## Ga2 Ir2 La1 Sr1 (P-3m1), (11-20) surface plane, 8.6 Å thick layer
LDA results
theoretical energy band gap: 0.00 eV

## CoPS (cobalt phosphosulfide) (P21/c), (100) surface plane, 10.7 Å thick layer
HISS results
theoretical energy band gap: 1.63 eV
measured: bulk CoPS (pyrite-type derivative, tetragonal): band gap = 0.4 eV (298 K)

## Al1 Ca1 Si1 (I41md), (100) surface plane, 6.3 Å thick layer
BEEF-vdW results
theoretical energy band gap: 0.00 eV
measured: bulk Al1 Ca1 Si1 (phase not stated): band gap = 0 eV (a metal, no gap)

## Ag1 Au1 Sc1, (110) slab, slab thickness of about 7 Å
PBEsol results
theoretical energy band gap: 0.00 eV

## Al1 Ga1 Se4 Sr1 (P4/nbm), (100) surface plane, 3.8 Å thick layer
PBEsol results
theoretical energy band gap: 2.45 eV

## B1 O2 Se1 Y1 (Cmc21), (100) surface plane, 8.4 Å thick layer
LDA results
theoretical energy band gap: 2.42 eV
measured: bulk B1 O2 Se1 Y1 (Cmc21): band gap = 3.45 eV (optical)

## Al2 La1 Y4 (R-3m)
r²SCAN results
theoretical energy band gap: 0.00 eV

## In2 La1 Pd4 (I4/mmm), (101) surface plane, 4.4 Å thick layer
HSE06 results
theoretical energy band gap: 0.00 eV

## As1 Ba1 O6 V1 (P312), (11-20) surface plane, 10.0 Å thick layer
HSE06 results
theoretical energy band gap: 3.91 eV

## Ga2 S1 Si1 (I-42d), (110) surface plane, 5.9 Å thick layer
HISS results
theoretical energy band gap: 0.99 eV

## Sn1 Ta1 Ti1, (001) slab, around 7 angstroms thick, outermost tin swapped out for aluminum
PBEsol+DMFT results
theoretical energy band gap: 0.00 eV

## V5MoMn4 (P4/mmm), (101) surface, 11.3 Å film
HSE06 results
theoretical energy band gap: 0.00 eV